Ti₄WCuC₄ [P6̄m2] by DFT (r2SCAN) → V/N 11.2 Å^3/atom
RhPdSb₂ [P2₁/m] by BEEF-vdW → total magnetic moment per atom 0.00 μB/atom
AcPtSi [I4₁md] by DFT (r2SCAN) → E_f -1.18 eV per atom
Ag2ZnI4 [Fd-3m] by DFT (r2SCAN) → ρ 5.75 g/cc, energy above the convex hull of competing phases 52 meV per atom, cohesive energy per atom 2.18 eV per atom
HfO2: monoclinic HfO2 with 2 C and 2 F added, and 2 O removed, structure 67fd87 by PBEsol → energy difference ΔE with respect to the starting configuration -1.07 eV
NbOBrF₂ [P2₁] by r²SCAN+rVV10 → ρ 3.36 g/cc, cohesive energy per atom 5.24 eV per atom
LiCaAlF6 [P-31c] by DFT (r2SCAN) → V/N 11.6 Å^3/atom; vs experimental value: volume = 11.63 Å³/atom (diffraction)
calcium zinc oxysulfide [P6₃mc] by r²SCAN+rVV10 → E_f -2.12 eV per atom